Computed values

1. LiNbO$_2$ (space group P6$_3$/mmc), +1% biaxial strain in the (11-20) plane, other dimensions held: DFT (PBEsol) lowest zone-centre optic mode frequency (negative when imaginary) 63.97 cm-1, ε$_∞$ (isotropic average) 8.541, directionally averaged long-wavelength refractive index 2.922
2. ordered Sn$_{0.5}$Si$_{0.5}$C (space group P3m1): rSCAN volume per atom 13.1 Å³/atom
3. Nb$_4$O$_5$S$_5$ (space group P-1): DFT (PBEsol) a 5.384 Å, b 6.154 Å, lattice parameter c 9.988 Å, volumetric mass density 3.215 g/cm3, nearest-neighbor distance averaged over all atoms 2.050 Å
4. HfO$_6$SnSr$_2$ (space group P4/mcc): MACE-MPA-0 (machine-learned potential) highest Γ-point phonon frequency of the simulation cell 765.5 cm-1, ΔE relative to the I4/m configuration 13.92 meV atom⁻¹
5. RuSn2 (space group I4/mcm), at 10 GPa: DFT (PBEsol) electronic density of states near the Fermi level (within about 0.2 eV) 0.600 states/eV per atom
6. Mo$_2$SeTa$_2$Te$_7$ (space group Pm), +2.25% biaxial strain in the (001) plane: r2SCAN+rVV10 electronic density of states near the Fermi level (within about 0.4 eV) 0.431 states/eV per atom, E$_{strain}$ 10.32 meV atom⁻¹, mean in-plane stress (negative in compression) 3.020 GPa
7. O$_6$RuSnSr$_2$ (space group C2/m): WC electronic density of states near the Fermi level (within about 0.2 eV) 0.491 states/eV per atom, spin polarisation in the vicinity of the Fermi level -99.52 %, largest local magnetic moment (spin contribution) 1.374 Bohr magnetons
8. BrCNaSr$_2$ (space group P4mm), +0.75% uniaxial strain along [100]: DFT-LDA electronic density of states near the Fermi level (within about 0.2 eV) 0.351 states/eV per atom
9. pilsenite (Bi$_4$Te$_3$), +3% biaxial strain in the (0001) plane, other dimensions held: GFN1-xTB (tight binding) E$_{strain}$ 23.73 meV atom⁻¹, mean in-plane stress (negative in compression) 3.678 GPa
10. C$_4$CoSc$_3$ (space group Immm): PET-OMat-S (machine-learned potential) volume per atom 11.1 Å³/atom; vs lab value: volume 11.11 Å³/atom (293 K, diffraction)
11. Ba$_2$F$_6$Sr (space group P-3m1), +3.38% shear strain between [0001] and [11-20]: DFT (PBEsol) E$_{strain}$ 1.846 meV atom⁻¹, σ$_{shear}$ 0.970 GPa
12. Cd$_3$Ga$_2$Pt$_3$ (space group Pmm2), at 8 GPa: PET-MAD-S 1.6 (machine-learned potential) volume per atom 16.0 Å³/atom